How well do first-principles methods describe C6H6ClNO2S (Cc)?

Volume: calculated: r²SCAN+rVV10 11.03 Å³/atom | experiment: 11.77 Å³/atom (299 K, diffraction)